DFT results

DFT-PBEsol run on Ba3TaTi2O9 (space group P4/mmm, #123), -4.5% strain applied along the [100] axis finished: maximum local spin moment = 0.006 μB
PBE+U run on Ag2FeGaF7 (space group Imma) finished: maximum local spin moment = 3.780 μB
DFT (LDA) run on VTe2, freestanding sheet, +1.5% in-plane uniaxial strain perpendicular to the shortest lattice vector finished: maximum local spin moment = 0.578 μB
hybrid DFT (HSE06) run on rutile-type VF2 finished: maximum local spin moment = 2.732 μB
PBE+U run on InFe2GaO6 (space group P-3m1, #164), alternating spin-up and spin-down (0001) planes finished: maximum local spin moment = 4.190 μB
mBJ run on γ-HMnO2 (space group P2_1/c, #14), [100]–[010] shear strain: +2.25% finished: maximum local spin moment = 3.594 μB
DFT (LDA) run on CoSbO4 (space group I-4m2, #119), +1.6% (100) biaxial strain, out-of-plane dimension fixed (remark: doubtful) finished: maximum local spin moment = 0.690 μB
DFT-PBE run on V3AlO6 (space group R3, #146) finished: maximum local spin moment = 1.221 μB
DFT-PBEsol run on FeTa2O6 (space group P4_2/mnm, #136), moments aligned ferromagnetically finished: maximum local spin moment = 3.494 μB; vs experiment: FeTa2O6 (P42/mnm): ordered moment 4.08 μB (for Fe)
DFT-PBEsol run on TiCr2Ge6 (space group C222), -1.5% biaxial strain in the (001) plane finished: maximum local spin moment = 1.149 μB
DFT-PBEsol run on Cr4CN3 (space group Pm-3m), at 7.5 GPa (remark: doubtful) finished: maximum local spin moment = 1.643 μB
DFT-PBEsol run on YCrO3 (space group Pnma), +2% biaxial strain in the (100) plane, other dimensions held (remark: not the ground state) finished: maximum local spin moment = 3.014 μB; vs experiment: unstrained YCrO3 (orthorhombic perovskite, Pnma): ordered moment 3 μB (for Cr, neutron diffraction)
DFT (r2SCAN) run on CrO (space group P42/mmc) finished: maximum local spin moment = 3.396 μB
DFT (r2SCAN) run on Pb2FeTaO6 (space group Fm-3m, #225) finished: maximum local spin moment = 4.150 μB; vs experiment: Pb2FeTaO6 (alloy, R3m): ordered moment 3.08 μB (for Fe, 10 K, neutron powder diffraction)
DFT-PBEsol run on AgCrS2 (space group R3m, #160), (0001) biaxial strain, ε = +2% finished: maximum local spin moment = 2.638 μB, strain energy E_s = 5.179 meV per atom, ⟨σ_∥⟩ (tension positive) = 2.338 GPa; vs experiment: AgCrS2 (R3m): ordered moment 2.66 μB (for Cr, at 1.5 K, by neutron diffraction, on a powder)
optB86b-vdW run on Co2Ag2AlAs (space group P3m1, #156), +3% strain applied along the [0001] axis (remark: doubtful) finished: maximum local spin moment = 0.000 μB
AM05 run on Sr2CuWO6 (space group I4/m, #87) finished: maximum local spin moment = 0.446 μB; vs experiment: ordered moment 0.57 μB (for Cu, 3 K, high-flux neutron powder diffraction)
revPBE run on VFeCl6, freestanding sheet finished: maximum local spin moment = 3.830 μB
PBE+U run on Y3Sb3V2O14 (space group C2) finished: maximum local spin moment = 2.710 μB
hybrid DFT (HSE06) run on Sr2CoTeO6 (space group I4/m, #87) finished: maximum local spin moment = 2.591 μB; vs experiment: Sr2CoTeO6 (P21/c): ordered moment 2.25 μB (for Co, 4 K, neutron powder diffraction)
DFT-PBEsol run on CuTeMoO6, freestanding sheet finished: maximum local spin moment = 0.617 μB
PBE+U run on Rb2MnFeF6 (space group P4/mmm, #123) finished: maximum local spin moment = 4.660 μB
DFT-PBE run on Ba2MnSnO6 (space group P-3m1, #164), +0.5% strain applied along the [0001] axis finished: maximum local spin moment = 2.764 μB, strain energy E_s = 0.187 meV per atom, uniaxial normal stress (compression negative) = 1.015 GPa
DFT (LDA) run on VOF (space group R-3m, #166) finished: maximum local spin moment = 1.901 μB, relative total energy (R-3 phase taken as zero) = -3.27 meV per atom